DFT results

| crystal | space group | case | functional | calculated band gap [eV] | measured |
|---|---|---|---|---|---|
| monoclinic TiHf2N3 | C2/m | - | WC | 0.00 | - |
| orthorhombic PtHfSi2 | Pmn21 | (100) face, 8.2 Å thick film | WC | 0.00 | - |
| cubic Au3AgMg4 | Im-3m | - | PBE+D4 | 0.00 | - |
| skippenite (Bi2Se2Te) | R-3m | - | HSE06@PBE | 1.18 | Bi2Se2Te (alloy, R-3m): band gap = 0.25 eV (ARPES at 10-80 K) |